DFT results

When C14 Laves phase ZrRu2 (pressure: 4.5 GPa) is calculated with DFT (PBE), the mean atomic volume is 16 Å³ per atom. Experiment gives ZrRu2 (P63/mmc) at ambient pressure a volume of 16.23 Å³/atom (diffraction).

When SnSiO4 (Cmmm, orthorhombic) is calculated with DFT (PBE), the mean atomic volume is 10 Å³ per atom.

We ran DFT-LDA on Co6HfZr2Si6 (C2/m) (+0.75% uniaxial strain along [100]) and found that its mean atomic volume is 13 Å³ per atom.

We ran MACE-MPA-0+D3(BJ) (machine-learned potential) on normal spinel manganese gallium oxide (-3% uniaxial strain parallel to [110]) and found that its mean atomic volume is 11 Å³ per atom.

We ran DFT (PBEsol) on Ga2AlPAs2 (C2, monoclinic) and found that its mean atomic volume is 22 Å³ per atom.

We ran DFT (PBEsol) on Li6SbAsO8 (P2) and found that its mean atomic volume is 9 Å³ per atom.

We ran PET-OMat-S (machine-learned potential) on Pb4SnS3Te2 (I4mm, tetragonal) and found that its mean atomic volume is 30 Å³ per atom.

When NiFe (P4mm, tetragonal) is calculated with DFT (PBE), the mean atomic volume is 11 Å³ per atom. As measured, NiFe (P4/mmm) has a volume of 11.49 Å³/atom (diffraction).

We ran AM05 on Au2BiScO4 (P-3m1) (+0.75% biaxial strain in the (0001) plane) and found that its mean atomic volume is 16 Å³ per atom.

We ran rev-vdW-DF2 on SnGe3Se4 (Pm, monoclinic) (-3.6% uniaxial strain parallel to [010]) and found that its mean atomic volume is 24 Å³ per atom.

We ran DFT (PBE) on PrCrB4 (Pbam, orthorhombic) and found that its mean atomic volume is 11 Å³ per atom.

When CdZnTe2 (R3m, rhombohedral) ((0001) in-plane biaxial strain of -3%) is calculated with bond-order (force field), the mean atomic volume is 30 Å³ per atom.